Calculated properties

- MgZr9In2 (P4/mmm), neutral N interstitial, 24-atom cell: AM05 DOS within ~0.4 eV of E_F 0.955 states/eV per atom
- β-NaFeO2-type LiInS2, (100) surface plane, 6.9 Å thick film: r2SCAN meta-GGA theoretical direct band gap 2.237 eV; vs measured: bulk LiInS2 (orthorhombic wurtzite-type (beta-NaFeO2 type), Pna21): band gap 3.57 eV (single crystal, 300 K, optical absorption edge)